{"compound": "InBr", "space_group": "Cmcm, no. 63", "method": "DFT-r2SCAN", "calculated direct band gap [eV]": 1.63, "experiment": "smallest direct gap = 2.33 eV (2 K, polarised reflection)"}
{"compound": "IrSe2", "space_group": "Pnma, no. 62", "method": "revPBE+D3", "calculated direct band gap [eV]": 0.50}
{"compound": "β-GeS2", "method": "B3LYP", "remark": "it relaxed far from the starting structure", "calculated direct band gap [eV]": 3.76}
{"compound": "alpha-K2Hg3Sn2S8", "system": "at the r2SCAN+rVV10 geometry", "method": "LC-ωPBE", "calculated direct band gap [eV]": 7.85}
{"compound": "ZrSeS", "space_group": "P3m1", "method": "DFT (LDA)", "calculated direct band gap [eV]": 1.11}
{"compound": "V4O7", "space_group": "P-1, no. 2", "method": "DFT-HSE06", "calculated direct band gap [eV]": 2.16, "experiment": "band gap = 0.15 eV"}
{"compound": "InPS4", "space_group": "I-4", "system": "on the r2SCAN structure", "method": "QSGW with the vertex", "calculated direct band gap [eV]": 4.26, "experiment": "band gap = 3.44 eV"}
{"compound": "CsYCdSe3", "space_group": "Cmcm, no. 63", "system": "at the r2SCAN+rVV10 geometry", "method": "DFT-HSE06", "calculated direct band gap [eV]": 3.14, "experiment": "optical gap = 2.54 eV (for light along the 11.1 Å axis, at an unstated temperature, by optical absorption, on a single crystal)"}